Within MS2, spinel Cr2HgSe4 is found to have a length of lattice vector a of 10.781 Å. As measured, Cr2HgSe4 (Fd-3m) has a = 10.753 Å (cubic).
Ca5P3O12F (space group P6_3/m) was studied in r2SCAN+rVV10, where its length of lattice vector a equals 9.317 Å and its lattice parameter c equals 6.852 Å. When Ca5P3O12F (P63/m) is measured, a = 9.368, c = 6.884 Å (hexagonal).
Within r2SCAN-L, Cs3Sb2Br9 (space group P-3m1) is found to have a length of lattice vector a of 7.936 Å and a lattice parameter c of 9.771 Å. Measurements on Cs3Sb2Br9 (P-3m1) find a = 7.896, c = 9.699 Å (trigonal layered halide perovskite, synchrotron powder XRD).
BaV2O6·H2O (space group P212121) was studied in DFT (r2SCAN), where its length of lattice vector a equals 7.390 Å, its lattice parameter b equals 8.996 Å and its lattice parameter c equals 9.797 Å.
Within revPBE, Bi3O4Cl (space group C2/c) is found to have a length of lattice vector a of 20.207 Å, a lattice parameter b of 5.882 Å, a lattice parameter c of 5.935 Å and a lattice parameter β of 107.11 degrees.
D023 Al3Zr was studied in r2SCAN+rVV10, where its length of lattice vector a equals 3.994 Å and its lattice parameter c equals 17.202 Å. In experiments on Al3Zr (I4/mmm), a = 3.999, c = 17.283 Å (diffraction).
calcite-type GaBO3 (space group R-3c) was studied in DFT (PBE), where its length of lattice vector a equals 4.628 Å and its lattice parameter c equals 14.437 Å. As measured, GaBO3 (R-3c) has a = 4.571, c = 14.192 Å (single crystal, 293 K, single-crystal X-ray diffraction).
TlTiO(PO4) (space group Pna21) was studied in DFT (PBEsol), where its length of lattice vector a equals 12.926 Å, its lattice parameter b equals 6.478 Å and its lattice parameter c equals 10.580 Å. In the lab, it shows a = 12.906, b = 6.468, c = 10.519 Å (293 K, diffraction, on the paper's own axes).
Within MS2, bcc Fe (space group Im-3m) is found to have a length of lattice vector a of 2.789 Å. As measured, it has a = 2.866 Å (bcc, 293 K, high-purity iron).
Within DFT (r2SCAN), inverse Heusler CoFe2Si (space group F-43m) is found to have a length of lattice vector a of 5.566 Å. Experimentally, it has a = 5.64 Å (polycrystal, 295 K, powder X-ray diffraction).
Within r2SCAN0, double perovskite Ba2MgWO6 (space group Fm-3m) is found to have a length of lattice vector a of 8.070 Å. When it is measured, a = 8.101 Å (single crystal, 100 K, single-crystal X-ray diffraction).
half-Heusler SnNiHf was studied in PBE+D3, where its length of lattice vector a equals 6.062 Å. Experimentally, it has a = 6.084 Å (diffraction).